Computed values

Formula & Symmetry & experiment & Theory & Remark & Result \\
\hline
CoP2 (cobalt diphosphide) & P21/c & a = 5.55, b = 5.54, c = 5.61 Å (powder, on the paper's own axes) & rev-vdW-DF2 & - & lattice constant a 5.533 Å; b lattice parameter 5.535 Å; unit cell dimension c 5.604 Å; β 114.47 ° \\
AgNbO3 (silver niobate) & Pbcm & a = 5.547, b = 5.604, c = 15.642 Å (polycrystal, 295 K, on the paper's own axes) & PBE0 & - & lattice constant a 5.582 Å; b lattice parameter 5.650 Å; unit cell dimension c 15.543 Å \\
NbNi3 & Pmmn & a = 4.26, b = 5.116, c = 4.565 Å (diffraction, on the paper's own axes) & RPBE & - & lattice constant a 4.287 Å; b lattice parameter 5.158 Å; unit cell dimension c 4.588 Å \\
2H-WSe2 & P63/mmc & a = 3.29, c = 12.97 Å (diffraction) & vdW-DF2 & - & lattice constant a 3.440 Å; unit cell dimension c 13.726 Å \\
Th3P4-type La3Te4 & - & a = 9.628 Å (diffraction) & BEEF-vdW & - & lattice constant a 9.762 Å \\
Nd3Ni13B2 & P6/mmm & a = 5.023 Å (298 K) & PBE+D3 & - & lattice constant a 4.978 Å; unit cell dimension c 10.835 Å \\
orthorhombic ZnSiN2 & Pna21 & a = 5.246, b = 6.28, c = 5.022 Å (powder XRD, on the paper's own axes) & r2SCAN+rVV10 & - & lattice constant a 5.224 Å; b lattice parameter 6.241 Å; unit cell dimension c 5.014 Å \\
CdI2-type zirconium diselenide & - & a = 3.771, c = 6.129 Å & PBE+D3 & - & lattice constant a 3.736 Å; unit cell dimension c 6.036 Å \\
eulytite (bismuth orthosilicate) & - & a = 10.27 Å (eulytite) & BLYP & - & lattice constant a 10.612 Å \\
vulcanite CuTe & Pmmn & a = 3.149, b = 4.086, c = 6.946 Å (on the paper's own axes) & PBEsol & - & lattice constant a 3.183 Å; b lattice parameter 3.949 Å; unit cell dimension c 7.005 Å \\
Rh2VSn & I4/mmm & a = 4.062, c = 7.291 Å (diffraction) & LDA & - & lattice constant a 3.977 Å; unit cell dimension c 7.303 Å \\
K4Nb2S11 & Pca21 & a = 13.107, b = 7.471, c = 17.966 Å (293 K, diffraction, on the paper's own axes) & revPBE & - & lattice constant a 13.911 Å; b lattice parameter 7.786 Å; unit cell dimension c 19.044 Å \\
URu2Si2 & I4/mmm & a = 4.12, c = 9.5 Å (tetragonal) & PBE+D3 & - & lattice constant a 4.109 Å; unit cell dimension c 9.469 Å \\
Cs2Hg3I8 & Cm & - & vdW-DF2 & - & lattice constant a 7.651 Å; b lattice parameter 22.936 Å; unit cell dimension c 7.996 Å; β 110.08 ° \\
YFe3 & R-3m & a = 5.133, c = 24.6 Å (PuNi3 type) & vdW-DF2 & - & lattice constant a 5.212 Å; unit cell dimension c 24.757 Å \\
δ-cesium lead iodide & Pnma & a = 8.864, b = 12.484, c = 8.578 Å (295 K, diffraction, on the paper's own axes) & optB88-vdW & - & lattice constant a 10.480 Å; b lattice parameter 4.823 Å; unit cell dimension c 17.808 Å \\
UAl3 (uranium trialuminide) & Pm-3m & a = 4.278 Å (L12, X-ray diffraction) & r2SCANh & - & lattice constant a 4.286 Å \\
PbTaSe2 & P-6m2 & a = 3.45, c = 9.35 Å (alpha phase, hexagonal, X-ray diffraction) & vdW-DF-cx & - & lattice constant a 3.430 Å; unit cell dimension c 9.372 Å \\
pyrite-type osmium diselenide & - & a = 5.945 Å (pyrite type) & revPBE & - & lattice constant a 6.033 Å \\
Ni2VGa & Fm-3m & a = 5.806 Å (diffraction) & revPBE+D3 & - & lattice constant a 5.702 Å \\
La5Ge3 & P63/mcm & a = 8.96, c = 6.8 Å (hexagonal) & revPBE & - & lattice constant a 9.086 Å; unit cell dimension c 7.006 Å \\
rocksalt ytterbium monoselenide & - & a = 5.934 Å & r2SCAN+rVV10 & - & lattice constant a 5.783 Å \\
BaNd2Ti3O10 & P21/m & - & r2SCAN+D3 & it relaxed far from the starting structure & lattice constant a 7.675 Å; b lattice parameter 7.602 Å; unit cell dimension c 14.395 Å; β 97.58 ° \\
MoF5 (molybdenum pentafluoride) & C2/m & a = 9.65, b = 14.245, c = 5.31 Å (293 K, powder XRD, on the paper's own axes) & RPBE & it relaxed far from the starting structure & lattice constant a 11.274 Å; b lattice parameter 14.897 Å; unit cell dimension c 6.349 Å; β 81.33 ° \\
CsCl-type TmAu & Pm-3m & a = 3.52 Å (diffraction) & LDA & - & lattice constant a 3.455 Å \\
CsDyZnTe3 & Cmcm & a = 4.384, b = 16.709, c = 11.619 Å (153 K, diffraction, on the paper's own axes) & PBEsol & - & lattice constant a 4.342 Å; b lattice parameter 16.784 Å; unit cell dimension c 11.488 Å \\
RuIn3 & P42/mnm & a = 6.995, c = 7.236 Å (powder X-ray diffraction) & HSE06+D3 & - & lattice constant a 6.927 Å; unit cell dimension c 7.125 Å \\
C14 HfAl2 & P63/mmc & a = 5.23, c = 8.651 Å (Zn2Mg type) & revPBE & - & lattice constant a 5.283 Å; unit cell dimension c 8.747 Å \\
TiCl4 & P21/c & - & HSE06+D3 & - & lattice constant a 9.587 Å; b lattice parameter 6.427 Å; unit cell dimension c 9.595 Å; β 102.05 ° \\
MoOCl2 (molybdenum oxydichloride) & C2/m & a = 12.721, b = 3.755, c = 6.524 Å (monoclinic NbOCl2-type layered, on the paper's own axes) & B3LYP & it relaxed far from the starting structure & lattice constant a 19.110 Å; b lattice parameter 3.783 Å; unit cell dimension c 6.707 Å; β 104.39 ° \\
Na2Ti3O7 & P21/m & - & RPBE & - & lattice constant a 8.775 Å; b lattice parameter 3.840 Å; unit cell dimension c 9.348 Å; β 101.73 ° \\
cubic Hf3N4 & I-43d & a = 6.701 Å (Th3P4 type) & PBE0 & - & lattice constant a 6.696 Å \\